## CuAu-ordered GaAlN2
WC results
calculated band gap: 2.67 eV

## FeNiB2 (Pmn21), uniaxial strain ε = +1.5% along [100]
DFT (PBE) results
calculated band gap: 0.00 eV

## SnZrS2Se2 (P2/m)
rev-vdW-DF2 results
calculated band gap: 0.00 eV

## LuS (P63mc)
PBE+D3 results
calculated band gap: 0.00 eV

## SrPbZr2O6 (I-42m), ε_biax = +3% in the (001) plane
mBJ results
calculated band gap: 4.19 eV

## MgSnO2 (P4mm)
RPBE+D3 results
calculated band gap: 1.56 eV

## α-quartz GeO2, ε_biax = +2% in the (10-10) plane
mBJ results
calculated band gap: 5.59 eV
experiment: unstrained GeO2 (hexagonal, quartz type, P3121): band gap = 6.6 eV

## AlB7N8 (Cm)
r2SCAN+rVV10 results
calculated band gap: 2.30 eV

## CaIn2ZrO6 (R32)
HSE06@PBE results
calculated band gap: 4.16 eV

## WTiSi2 (Pmc21), uniaxial strain ε = +1% along [001]
DFT (PBEsol) results
calculated band gap: 0.00 eV

## Al4As3Sb (Amm2), on the lattice of Ga4As3Sb
HSEsol results
calculated band gap: 1.43 eV

## HfSn3S3Se5 (P3m1)
HSE03 results
calculated band gap: 0.97 eV

## cubic HfO2 (Fm-3m)
DFT (PBEsol) results
calculated band gap: 3.85 eV
experiment: HfO2 (amorphous): band gap = 5.7 eV (electron energy loss spectroscopy)

## Co2Ge (Pnma)
DFT (PBE) results
calculated band gap: 0.00 eV
experiment: Co2Ge (hexagonal, P63/mmc): band gap = 0 eV (metallic, no gap)

## orthorhombic FeS2, ε_biax = +2% in the (001) plane
GW (G0W0@PBE) results
calculated band gap: 0.66 eV

## ZrTaSiGe (Pmm2)
optB86b-vdW results
calculated band gap: 0.00 eV

## LaNiSnH2 (P63/mmc), +3% uniaxial strain along [0001], other dimensions held
r2SCAN meta-GGA results
calculated band gap: 0.00 eV

## InGa4P5 (Imm2)
DFT (PBE) results
calculated band gap: 1.19 eV

## KNaSbNbO6 (F-43m), +3% biaxial (110) strain at constant perpendicular cell length
GW (G0W0@PBE) results
calculated band gap: 2.94 eV

## ScSn2TaO6 (Pmm2)
DFT-LDA results
calculated band gap: 1.95 eV

## cubic Laves phase Au2Na, uniaxial strain ε = -1.5% along [110]
DFT (PBE) results
calculated band gap: 0.00 eV

## CsRbBa2I6 (P4/mmm), at a pressure of 2 GPa
DFT (PBE) results
calculated band gap: 3.51 eV

## LaBiFe2O6 (R3), ε_biax = -4.5% in the (11-20) plane
DFT (PBE) results
calculated band gap: 0.47 eV
experiment: unstrained LaBiFe2O6 (orthorhombic perovskite, Pnma): band gap = 2.17 eV (ceramic, UV-Vis-NIR diffuse reflectance)

## InGa2AlO6 (R3)
HSE06@PBE results
calculated band gap: 4.33 eV